{"compound": "Cu2CaGeS4", "space_group": "I-42m", "method": "DFT (PBEsol)", "average volume per atom [Å3/atom]": 20.0}
{"compound": "ZrSi5N8", "space_group": "R-3m", "method": "DFT (PBEsol)", "lowest zone-centre optic mode frequency (negative when imaginary) [cm^-1]": 94.35, "average ε∞": 6.544, "orientation-averaged phonon thermal conductivity at 300 K [W/(m K)]": 6.929, "κL (⊥ c, 300 K) [W/(m K)]": 6.161, "lattice thermal conductivity in the c direction at 300 K [W/(m K)]": 8.463, "mean phonon thermal conductivity κph at 300 K, excluding phonon-isotope scattering [W/(m K)]": 7.002}
{"compound": "tetragonal MgPd5Se", "space_group": "P4/mmm, no. 123", "method": "PET-OMat-S (machine-learned potential)", "remark": "without LO-TO splitting", "top zone-centre optical mode [cm^-1]": 245}
{"compound": "Mg2Al3InO8", "space_group": "Cm", "method": "hybrid DFT (HSE06)", "average volume per atom [Å3/atom]": 9.2}
{"compound": "anti-CdI2-type Ti2O", "method": "LDA (VWN)", "near-Fermi-level density of states (DOS, window half-width ≈ 0.2 eV) [states/eV per atom]": 0.360, "average electron speed at the Fermi level [10⁵ m/s]": 3.832}
{"compound": "tetragonal CaFeMnP2", "space_group": "I-4m2, no. 119", "method": "DFT (PBEsol)", "lowest zone-centre optic mode frequency (negative when imaginary) [cm^-1]": 198.5}
{"compound": "monoclinic YCuO2", "space_group": "C2/m, no. 12", "method": "SevenNet-0+D3(BJ) (machine-learned potential)", "average volume per atom [Å3/atom]": 15.4}
{"compound": "trigonal HfSnSe2Te2", "space_group": "P-3m1, no. 164", "system": "ε_[0001] = -2.4%, uniaxial", "method": "OFR2", "near-Fermi-level density of states (DOS, window half-width ≈ 0.2 eV) [states/eV per atom]": 0.149}
{"compound": "B1 AlN", "method": "RPA@r2SCAN", "E_f [eV atom⁻¹]": -1.46, "experimental value": "AlN (hexagonal, P63mc): formation enthalpy -1.651 eV/atom"}
{"compound": "monoclinic C2H3AgClN", "space_group": "P21/m, no. 11", "system": "P = 3 GPa", "method": "HSE06+D3(BJ)", "calculated band gap [eV]": 4.24}
{"compound": "MgPd2Sb", "space_group": "Immm", "method": "DFT (PBEsol)", "average volume per atom [Å3/atom]": 16.8}
{"compound": "BaHfP2O8", "space_group": "P-3m1", "method": "hybrid DFT (HSE06)", "calculated minimum direct band gap [eV]": 6.411}
{"compound": "tetragonal Au2Cu2SnSb", "space_group": "I4mm, no. 107", "method": "MACE-MPA-0 (machine-learned potential)", "E_f [eV atom⁻¹]": -0.06}
{"compound": "rhombohedral ordered LiHgP0.5Sb0.5", "space_group": "R3m, no. 160", "system": "ε_[1-100] = -0.5%, uniaxial", "method": "DFT (r2SCAN)", "a-axis lattice constant [Å]": 4.521, "c-axis length [Å]": 22.24, "volumetric mass density [g/cm^3]": 7.159, "nearest-neighbor distance averaged over all atoms [Å]": 2.677, "minimum first-shell distance around Hg [Å]": 2.617, "longest Hg bond length in the first coordination shell [Å]": 3.152}
{"compound": "ZrS2", "space_group": "Pca21", "method": "rMS-RPBEl", "E_f [eV atom⁻¹]": -1.39, "experimental value": "ZrS2 (α, P-3m1): formation enthalpy -577.39 kJ/mol (298 K)"}
{"compound": "alpha-quartz GeO2", "space_group": "P3121, no. 152", "system": "-3% (0001) biaxial strain", "method": "SG4", "total (electronic + ionic) dielectric constant": 6.5, "experimental value": "unstrained GeO2 (P42/mnm): static permittivity 14.5 (single crystal, in the basal plane, infrared reflectance)"}